| crystal | symmetry | system | lab value | functional | remark | result |
|---|---|---|---|---|---|---|
| Au6Cu5 | No. 71 | Ag at the Au position (next to 5 Au and 6 Cu), 1 in 18 | - | PET-OMat-S (machine-learned potential) | - | substitution energy 0.19 eV |
| ordered HgS0.25Te0.75 | No. 115 | Ag at the Hg position (next to 4 Te), 1 in 16 | - | HSE06 | - | largest spin moment on one atom 0.108 μB |
| MgZrPdZn | No. 216 | (1 1 0) surface plane, 9.2 Å film | - | PBEsol | - | work function 3.93 eV |
| PdNiTe | No. 62 | (0 1 0) surface plane, 7.5 Å film | - | PET-OMat-S (machine-learned potential) | - | surface energy 0.73 J/m2 |
| ScTi2PtN | No. 140 | - | - | optB88-vdW | - | calculated band gap 0.00 eV |
| YRh2Ga2 | No. 129 | (1 0 0) surface plane, 4.2 Å film | - | LDA | doubtful | density of states within about 0.2 eV of the Fermi level 0.572 states/eV per atom |
| Cs2PuO2Cl4 | No. 12 | (0 0 1) surface plane, 5.9 Å film | - | HSEsol | - | largest spin moment on one atom 1.684 μB |
| wurtzite ZnTe | P63mc | Bi substituting for Zn, 1 in 18 | - | optB86b-vdW | doubtful: it includes the strain energy of another functional's geometry | substitution energy 2.34 eV |
| EuIrSn2 | Cmcm | (001) surface, 3.7 Å film | - | PBEsol | - | work function 4.19 eV |
| Mg5Sc3 | No. 139 | - | - | HSE06 | - | density of states within about 0.2 eV of the Fermi level 0.553 states/eV per atom |
| SrAl4O7 | No. 15 | Na at the Sr position, 1 in 4 | SrAl4O7 (C2/c): optical gap = 5.11 eV (powder, doped with 15% Dy3+, combustion synthesis, UV absorption) | HSE06 | - | calculated widest gap near the Fermi level 4.010 eV; calculated gap between filled and empty levels 1.912 eV; net spin moment of the cell 1 μB; largest spin moment on one atom 0.589 μB |
| MgIrP | No. 62 | Al at the Mg position, 1 in 8 | - | r2SCAN | - | substitution energy 1.15 eV |
| Cu3AsTe4 | No. 31 | - | - | PET-OMat-S (machine-learned potential) | - | bulk modulus 52 GPa |
| Ta7Ir | No. 200 | neutral Ir antisite on the Ta site (12-fold site), 32-atom cell | - | r2SCAN | - | density of states within about 0.4 eV of the Fermi level 0.694 states/eV per atom |
| GaAl2N3 | - | (010)-oriented film, about 14 Å thick ({110} on the underlying cubic axes), with Sc for the outermost Al | - | HSE06 | - | electron affinity 1.63 eV |
| β-NaBH4 | No. 137 | Al at the B position, 1 in 8 | - | PBEsol | - | substitution energy 1.72 eV |
| Ca2Pd6As3 | P31m | neutral As-on-Pd antisite (10-fold site), 33-atom cell, from the pure elements | - | TM | doubtful: it includes the strain energy of another functional's geometry | formation energy 0.26 eV |
| FePt5Zn4 | No. 123 | - | - | HSE12 | - | density of states within about 0.2 eV of the Fermi level 0.198 states/eV per atom; spin polarisation near the Fermi level -9.70 %; largest spin moment on one atom 3.528 μB |
| Hf2TiO6 | P42/mnm | - | - | HSE06 | - | calculated band gap 4.35 eV |
| YAgSe2 | No. 164 | - | - | LDA | - | calculated smallest direct gap 1.393 eV |
| Ca2MnO4 | - | (010) film, about 14 Å thick (on the ordered crystal's own axes) | - | PBEsol | - | largest spin moment on one atom 2.566 μB |
| zircon-type YVO4 | - | Ru at the vanadium position, 1 in 6 | undoped YVO4 (zircon, I41/amd): band gap = 3.8 eV (single crystal, optical absorption and reflectance) | r2SCAN | - | calculated widest gap near the Fermi level 1.390 eV; calculated gap between filled and empty levels 0.337 eV |
| Mg2Co3Ga | No. 194 | (10-10) surface plane, 4.2 Å film | - | PBEsol | - | surface energy 1.78 J/m2 |
| Ti4MoC4 | No. 87 | - | - | PBEsol | without LO-TO splitting | highest zone-center phonon 699 cm-1 |
| Mg2RuGa3 | No. 166 | Al at the Ga position, 1 in 12 | - | r2SCAN | - | density of states within about 0.4 eV of the Fermi level 0.376 states/eV per atom |
| MnPd5As | No. 123 | Pb at the As position, 1 in 4 | - | r2SCAN+rVV10 | - | substitution energy 1.64 eV |
| Ba3Fe2SnO9 | No. 123 | neutral Ba vacancy (site 2 of 2), 30-atom cell | - | r2SCAN | - | density of states within about 0.4 eV of the Fermi level 0.275 states/eV per atom; spin polarisation near the Fermi level -21.55 %; largest spin moment on one atom 3.180 μB |
| SrMg2InGe | No. 107 | (1 0 0) surface plane, 9.1 Å film | - | LDA | doubtful | density of states within about 0.2 eV of the Fermi level 0.416 states/eV per atom |
| TiNi2Sn | Fm-3m | Si substituting for Sn, 1 in 8 | - | HISS | - | density of states within about 0.4 eV of the Fermi level 0.356 states/eV per atom |
| CaMgTi4O8 | No. 38 | - | - | PBEsol | - | formation energy -2.98 eV/atom |
| Cd2HgZn3Se6 | No. 156 | - | - | r2SCAN+D3(BJ) | - | calculated widest gap near the Fermi level 0.624 eV; calculated gap between filled and empty levels 0.624 eV |
| Mg2HfPt3 | No. 164 | (10-10) surface plane, 7.9 Å film | - | r2SCAN+D3(BJ)-ATM | - | density of states within about 0.2 eV of the Fermi level 0.417 states/eV per atom |